LDA run on Tl5Cl9 (R-3c), at 6 GPa finished: hole conductivity effective mass (directional harmonic mean) = 2.050 mₑ
GGA-PBEsol run on NiCu3 (P4/mmm, no. 123) finished: average volume per atom = 11.1 Å³ per atom
r²SCAN run on Ba2HfPbO6 (P4/mmm, no. 123) finished: electron band mass = 0.21 mₑ
GGA-PBE run on La11Ni4Hg9 (Cmmm, no. 65) finished: average volume per atom = 26.7 Å³ per atom
r²SCAN run on In4TeSeS2, atomically thin sheet, uniaxial strain of -2% in the sheet plane, transverse to the shortest primitive vector (remark: doubtful) finished: conduction band minimum below the vacuum level = 4.28 eV
GGA-PBEsol run on Fe3Co2Ni (Cmmm, no. 65) finished: D(E) averaged from about 0.2 eV below to about 0.2 eV above E_F = 0.937 states/eV per atom, spin polarization around the Fermi energy = -69.87 %, largest local spin magnetic moment μ_spin = 2.657 Bohr magnetons
PET-OMat-S (machine-learned potential) run on In4PAs2Sb (R3m, no. 160), (0001) plane strained biaxially by -1.5% finished: average volume per atom = 29.9 Å³ per atom
GGA-PBE run on silicon carbide (P-6m2, no. 187) finished: average volume per atom = 9.2 Å³ per atom [experiment: SiC (R3m): volume 10.36 Å³/atom (diffraction)]
PW91 run on GaAlNAs (Pmm2, no. 25) finished: calculated E_g = 0.00 eV
GGA-PBEsol run on CaLiSi (P4/nmm, no. 129) finished: theoretical density = 1.935 g/cc, mean nearest-neighbor separation = 2.830 angstrom, lattice parameter a = 4.081 angstrom, mean Li-site bond distance (CN = 4) = 2.737 angstrom
GGA-PBEsol run on half-Heusler HfNiSi, (001) plane strained biaxially by -3% finished: calculated E_g = 0.62 eV
GGA-PBEsol run on ZrFe2C (Fm-3m, no. 225) finished: average volume per atom = 10.9 Å³ per atom
PBEsol0 run on cubic boron arsenide, under an applied pressure of 4 GPa finished: calculated E_g = 2.47 eV [experiment: BAs (cubic (zinc blende), F-43m) at ambient pressure: band gap 1.82 eV (single crystal, 300 K, UV-visible absorption)]
GGA-PBE run on AlIn (Fd-3m, no. 227) finished: theoretical density = 5.271 g/cc, mean nearest-neighbor separation = 3.161 angstrom, lattice parameter a = 8.941 angstrom
GFN1-xTB (tight binding) run on Ru6Ir (P-3m1, no. 164), under an applied pressure of 1.5 GPa finished: average volume per atom = 14.1 Å³ per atom
GGA-PBEsol run on TiSiN2O (Cc) finished: average volume per atom = 14.1 Å³ per atom